Calculated properties

| compound | space group | case | theory | remark | calculated E_g^dir [eV] | lab value |
|---|---|---|---|---|---|---|
| InAlP2 | P-4m2 | - | GW (G₀W₀@PBE) | - | 2.280 | Al0.5In0.5P (alloy, F-43m): smallest direct gap = 2.69 eV (film, 5 K) |
| HfSiO4 | F-43m, No. 216 | +1% biaxial strain parallel to (001) | GW (G₀W₀@LDA) | - | 7.264 | - |
| Na2SeO4 | Fddd, No. 70 | under uniaxial strain of +1.6% in the [001] direction | DFT (LDA) | - | 3.184 | - |
| ordered AlP0.5As0.5 | R3m, No. 160 | biaxially strained by +1% in the (0001) plane, cell otherwise fixed | PBE0@PBE | - | 3.548 | - |
| Ti2N2FBr | - | two-dimensional (2D) nanosheet, isotropic in-plane strain of +0.5% | RPBE | - | 0.622 | - |
| cubic BaZrO3 | Pm-3m, No. 221 | -1.5% biaxial strain parallel to (001) | GW (G₀W₀@PBEsol) | - | 4.919 | unstrained BaZrO3 (cubic perovskite, Pm-3m): smallest direct gap = 4.86 eV (UV-visible transmittance) |
| MoSeTe | P63mc, No. 186 | biaxially strained by +1.5% in the (0001) plane, cell otherwise fixed | GLLB-SC | - | 1.399 | - |
| Pb3ZrSn2O9 | P4mm, No. 99 | keeping the Pb3ZrTi2O9 lattice | AM05 | - | 2.826 | - |
| Pb4SSeTe2 | R3m | - | rVV10 | - | 0.365 | - |
| ordered MoS1.5Se0.5 | P3m1, No. 156 | -1.5% biaxial strain parallel to (0001) | PBE+D3(BJ) | - | 1.522 | - |
| rock salt CsBr | Fm-3m, No. 225 | - | WC | - | 4.423 | CsBr (Pm-3m): band gap = 7.3 eV |
| HfNF | F-43m, No. 216 | under uniaxial strain of -1.2% in the [111] direction | hybrid DFT (HSE06) | - | 5.569 | - |
| SnO | - | sheet, +1.5% uniaxial strain along a shortest lattice vector | HSE06@PBE | - | 4.164 | - |
| Ba2HfPbO6 | P4/mmm, No. 123 | - | DFT (r2SCAN) | - | 1.202 | - |
| ordered W0.5Mo0.5SSe | - | two-dimensional (2D) nanosheet | PW91 | - | 1.613 | - |
| ordered Ga0.75Al0.25As0.75Sb0.25 | Cm, No. 8 | +1.6% [001] uniaxial strain, lateral dimensions fixed | DFT (r2SCAN) | - | 0.655 | - |
| TiSiC2 | Cm, No. 8 | biaxially strained by +2.4% in the (001) plane, cell otherwise fixed | DFT (r2SCAN) | - | 1.202 | - |
| rock-salt BaS | Fm-3m | +2% uniaxial strain along [001], other dimensions held | DFT (PBEsol) | - | 2.148 | unstrained BaS (NaCl structure, Fm-3m): smallest direct gap = 3.94 eV (2 K, at X) |
| K4GaTaCl12 | R-3m, No. 166 | keeping the K4InTaCl12 lattice | DFT (PBE) | - | 1.439 | - |
| MgZnS2 | R-3m | on the lattice of MgZnSe2 | DFT (PBE) | - | 1.206 | - |
| Ca5CdO6 | Cm | -1.5% uniaxial strain along [100] | PBE0+D4 | - | 4.677 | - |
| elpasolite Cs2AgBiBr6 | - | under uniaxial strain of -0.75% in the [111] direction | DFT (PBEsol) | - | 2.205 | Cs2AgBiBr6 (Fm-3m): smallest direct gap = 2.5 eV (film, optical absorption) |
| LiBaBiTeO6 | F-43m | - | HSE03 | - | 2.564 | - |
| Ba2ZrSnO6 | P4/mmm, No. 123 | +1.2% biaxial strain parallel to (001) | DFT (PBEsol) | - | 2.526 | unstrained BaZr0.5Sn0.5O3 (alloy, Pm-3m): band gap = 4.2 eV (UV-vis diffuse reflectance at room temperature) |
| Ga2AlN3 | Cmc21, No. 36 | biaxially strained by -2.4% in the (001) plane, cell otherwise fixed | HSE06@PBE | - | 4.276 | Ga2AlN3 (alloy, P63mc): band gap = 4.09 eV (film, photoluminescence peak) |
| CrO3 | Ama2, No. 40 | +1.6% biaxial strain parallel to (010) | r2SCANh | - | 3.017 | unstrained CrO3 (Ama2): optical gap = 2.0 eV (crystalline) |
| TlAlPAs | Pmm2, No. 25 | keeping the InAlPAs lattice | hybrid DFT (HSE06) | - | 1.047 | - |
| ordered LuGa0.5Al0.5O3 | R3, No. 146 | - | HSE03 | - | 5.318 | - |
| rock salt InN | - | - | DFT (PBE) | doubtful: the gap is so narrow that the bands may be crossed or inverted | 0.869 | InN (P63mc): band gap = 0.7 eV (photoluminescence) |
| CaPbTi2O6 | Pmm2, No. 25 | - | DFT (LDA) | - | 2.855 | - |
| zinc-blende GaP | F-43m | - | GW (G₀W₀@PBE) | - | 2.654 | smallest direct gap = 2.76 eV (300 K) |
| MoSSe | P-3m1, No. 164 | - | PBE+D3(BJ) | - | 1.616 | - |